Simulation summary

Al₄BSb₅ (R3m, no. 160) | HSE | volume 27 Å3/atom
In2Al5As6Sb (R3m), -0.75% biaxial strain in the (0001) plane | GGA-PBEsol | volume 25 Å3/atom
Li2PbI4 (C2/m) | GGA-PBEsol | volume 36 Å3/atom
HfVZnGa (F222, no. 22) | GGA-PBEsol | volume 15 Å3/atom
2H-TaS₂ (P6₃/mmc, no. 194), -1.5% [11̄00] uniaxial strain | HSE06+D3(BJ) | volume 18 Å3/atom; vs observed: unstrained TaS2 (P63/mmc): volume 19.18 Å³/atom (diffraction)
Zr₃Ti₆CN₂ (C2/m, no. 12), under biaxial strain of +1.6% in the (001) plane | PET-MAD-S 1.6 (machine-learned potential) | volume 16 Å3/atom
ZrAuCuZn (F4̄3m, no. 216) | r²SCAN+SOC | volume 16 Å3/atom
Ca₂AuSi (Fm3̄m, no. 225) | TM | volume 23 Å3/atom